Calculated properties

* ScInAl2N4 (C2/m), at 6 GPa: r2SCAN cell parameter a 10.14 Å, b 3.037 Å, unit-cell parameter c 5.216 Å, theoretical density 5.662 g/cc, average nearest-neighbor distance ⟨dNN⟩ 2.093 Å, minimum first-shell distance around N 2.045 Å
* tetragonal perovskite NbO3Sr (I4/mcm, #140): HSE06 V/N 13 A^3/atom [measured: NbO3Sr (Pnma): volume = 13.07 Å³/atom (diffraction)]